DFT results

CsScCdF6 (P312) was studied in hybrid DFT (HSE06) (remark: doubtful: two programs disagree under PBEsol), where its lattice constant c equals 6.335 Å.
B6P5N (P-62m) was studied in rVV10, where its volume equals 16.2 Å³ per atom.
CsRbSn2O3 (R-3m) (at 4.5 GPa) was studied in WC, where its theoretical smallest direct gap equals 0.640 eV.
ordered Sr0.25Ca0.75O (Pm-3m) was studied in r2SCAN+D4, where its highest zone-centre vibration of the computed cell equals 409.1 cm⁻¹ and its energy of mixing from SrO and CaO in the Fm-3m structure equals 45.48 meV/atom.
Within WC, chalcopyrite InCuSe2 is found to have a theoretical band gap of 0.00 eV. Measurements on it find a band gap of 1.04 eV (chalcopyrite, single crystal, 300 K, spectroscopic ellipsometry).
Within DFT-PBEsol, ordered BeZn2SeTe0.5S1.5 (Cm) is found to have a hole mass (harmonic mean over directions) of 0.336 m_e, a shear modulus (Hill average) of 36.20 GPa, a Young's modulus (Hill average) of 93.00 GPa, a highest zone-centre vibration of the computed cell of 532.0 cm⁻¹, an energy of mixing from BeZn2SeTe2 and BeZn2SeS2 in the P3m1 structure of 3.950 meV/atom and a Poisson's ratio (Hill average) of 0.284.
Within DFT (r2SCAN), ordered Cd0.25Zn0.75Se0.5Te0.5 (Pm) ((010) in-plane biaxial strain of -2.4%) is found to have a lowest optical phonon at the zone centre (negative if imaginary) of 37.95 cm⁻¹.
BiLiRb2 (Cmcm) was studied in PET-OMat-S (machine-learned potential), where its volume equals 42.7 Å³ per atom.